monoclinic Si3GeC2 (010) surface (Cc, no. 9), 5.1 Å thick film
functional: PBEsol
mean nearest-neighbour distance: 1.939 angstrom
film thickness t from the outermost nuclear positions: 4.831 angstrom
minimum interatomic distance: 1.809 angstrom

Th2Cu (I4/mcm)
functional: PBEsol
mean atomic volume: 24.3 A^3/atom
experimental value: volume = 26.00 Å³/atom (diffraction)

SnS2, two-dimensional structure
functional: PBE
valence band maximum below the vacuum level: 6.81 eV

Sb2SeS2, sheet
functional: PBE+D3
remark: doubtful: it includes the strain energy of another functional's geometry
enthalpy of mixing from the two-dimensional end members Sb2Se3 and Sb2S3 of the same structure type: 24.72 meV atom⁻¹

hexagonal Al2CO (11-20) surface (P-6m2, no. 187), 8.6 Å thick film
functional: LDA
valence band maximum below the vacuum level: 5.35 eV

LaBiAl2O6 (P4/mmm)
functional: HSE06@PBE
computed band gap Eg: 4.60 eV

GaAlN2 (P3m1), neutral Ga interstitial, 32-atom cell, from the pure elements
functional: PBEsol
formation energy: 9.14 eV

WC-type NbN, Cl_{N} center, 1/18 substitution
functional: LAK
DOS near EF (about ±0.4 eV): 0.120 states/eV per atom